According to MACE-MPA-0 (machine-learned potential), tetragonal LiGeP2 (I-42d) has a volume of 21.3 Å³/atom. According to PBEsol, hexagonal NiGe (P6/mmm) has a volume of 13.8 Å³/atom. Measurements on NiGe (Pnma) find a volume of 13.40 Å³/atom (diffraction). At the PBE0+SOC level, triclinic RbCdSbBr3Cl3 (P1) shows a volume of 36.2 Å³/atom. At the LDA level, tetragonal KAuSe2 (P4/mbm) shows a volume of 25.3 Å³/atom. Measurements on it find a volume of 27.16 Å³/atom (diffraction).